DFT results

With PBEsol, we obtain for TiMoCu in F-43m, No. 216 a net magnetic moment of 0.8 μB/atom. With GFN1-xTB (tight binding), we obtain for Ti4CN3 in Cmmm, No. 65 (+0.8% (010) biaxial strain) a volume of 9 Å³/atom. With PBE, we obtain for Cs2O in R-3m, No. 166 (uniaxial strain ε = +3% along [1-100]) an energy relative to the unstrained cell of 1.533 meV/atom and a uniaxial stress, positive in tension of 0.443 GPa. With LDA, we obtain for face-centered cubic Rh (at 12 GPa) a density of states within about 0.2 eV of the Fermi level of 1.150 states/eV per atom and a mean Fermi velocity of 6.722 10⁵ m/s. With PBEsol, we obtain for Sc5Nb in Pmm2, No. 25 a volume of 22 Å³/atom. With PBEsol, we obtain for Li9P2N in R-3m, No. 166 (-1.5% (10-10) biaxial strain) (remark: without LO-TO splitting) a highest zone-center phonon frequency of 704 cm-1. With PBEsol, we obtain for CoCuNiSn in F-43m, No. 216 (remark: without LO-TO splitting) a highest zone-center phonon frequency of 229 cm-1. Calculations on ordered In0.5Ga0.5N in Pmc2_1, No. 26 (uniaxial strain ε = -1.5% along [001]) with PBE+D3 yield an energy relative to the unstrained cell of 2.154 meV/atom and a uniaxial stress, positive in tension of -3.359 GPa. Calculations on TiTa6 in R-3 (+1.5% biaxial strain in the (0001) plane) with PET-OMat-S (machine-learned potential) yield a volume of 18 Å³/atom. With PBEsol, we obtain for ZrMnSn2 in Pmm2, No. 25 (alternating spin-up and spin-down (001) planes) a net magnetic moment of 0.0 μB/atom. Calculations on antiperovskite Ca3PbO (at 3 GPa) with PBEsol (remark: without LO-TO splitting) yield a highest zone-center phonon frequency of 321 cm-1. With PBEsol, we obtain for Hf2Ti2VSi3 in Pm, No. 6 a density of states within about 0.2 eV of the Fermi level of 0.673 states/eV per atom, a spin polarisation near the Fermi level of 2.64 % and a largest spin moment on one atom of 0.576 μB. Calculations on ordered Hf0.25Ti0.75Si0.75Ge0.25 in Pm, No. 6 with PBEsol yield a density of states within about 0.2 eV of the Fermi level of 0.288 states/eV per atom. With PBE, we obtain for GeZrO4 in P-4m2 (remark: without LO-TO splitting) a highest zone-center phonon frequency of 674 cm-1. Measurements on GeZrO4 (I41/a) find a highest zone-centre phonon of 802 cm⁻¹ (powder, Raman spectroscopy). Calculations on NbTi2W3N6 in P3m1, No. 156 with PBEsol yield a density of states within about 0.4 eV of the Fermi level of 0.398 states/eV per atom. Calculations on AgAl in P-6m2, No. 187 ((0001) biaxial strain, ε∥ = +1.6%, ε⊥ = 0) with WC yield a density of states within about 0.2 eV of the Fermi level of 0.251 states/eV per atom and a mean Fermi velocity of 9.690 10⁵ m/s. With MACE-MPA-0+D3(BJ) (machine-learned potential), we obtain for YAlO3 in R-3, No. 148 (remark: without LO-TO splitting) a highest zone-center phonon frequency of 676 cm-1. Calculations on LiAlS2 in R3m, No. 160 with optB88-vdW yield a mean electron effective mass of 0.26 m_e. Calculations on a sheet of InSe with LDA yield a hole mass (harmonic mean over directions) of 3.729 m_e. Calculations on YNbO4 in I-4m2, No. 119 with PBEsol yield a formation energy of -3.2 eV/atom. With PBE, we obtain for Cr2PI in Pmn2_1, No. 31 (uniaxial strain ε = -1% along [001]) a density of states within about 0.2 eV of the Fermi level of 0.676 states/eV per atom, a largest spin moment on one atom of 3.082 μB, an energy relative to the unstrained cell of 0.381 meV/atom and a uniaxial stress, positive in tension of -0.599 GPa. Calculations on Y2AlN3 in Immm, No. 71 with r2SCAN yield a shear modulus (Hill average) of 98.75 GPa, a Young's modulus (Hill average) of 250.6 GPa, a Poisson's ratio (Hill average) of 0.269, a longitudinal speed of sound in a polycrystal of 7.628 km/s and a transverse speed of sound in a polycrystal of 4.290 km/s. With PBE+D3(BJ), we obtain for ordered Ga0.2Al0.8P in Imm2, No. 44 (uniaxial strain ε = +0.5% along [010]) a hole mass (harmonic mean over directions) of 0.323 m_e. Calculations on YCoGa5 in P4/mmm, No. 123 with PET-MAD-S 1.6 (machine-learned potential) yield a volume of 17 Å³/atom. Calculations on LiMnPO4 in P-42_1m, No. 113 with PBE+U (remark: not the ground state; doubtful: it includes the strain energy of another functional's geometry) yield an energy relative to the I-4 order of 33.29 meV/atom. Calculations on hcp Pd in P63/mmc with PBEsol yield a density of states within about 0.2 eV of the Fermi level of 2.307 states/eV per atom. Calculations on a two-dimensional structure of GaSbSe2Te with PBE yield a lowest optical phonon at the zone centre (negative if imaginary) of -27.58 cm⁻¹. Calculations on ordered Ga0.5Al0.5Sb0.25As0.75 in Fmm2, No. 42 (at 1 GPa) with PBEsol yield a computed smallest direct gap of 0.709 eV. With PBE, we obtain for ordered In0.5Al0.5P0.5Sb0.375As0.125 in R3m, No. 160 (+0.5% (0001) biaxial strain) a volume of 28 Å³/atom. With LDA, we obtain for SnS2 in P6_3/mmc, No. 194 a volume of 21 Å³/atom. With r2SCAN, we obtain for NbN in Fm-3m a density of states within about 0.2 eV of the Fermi level of 0.476 states/eV per atom and a mean Fermi velocity of 8.586 10⁵ m/s. Calculations on LaLuTi2O6 in I-42m with HSE06 yield a computed band gap of 0.0 eV.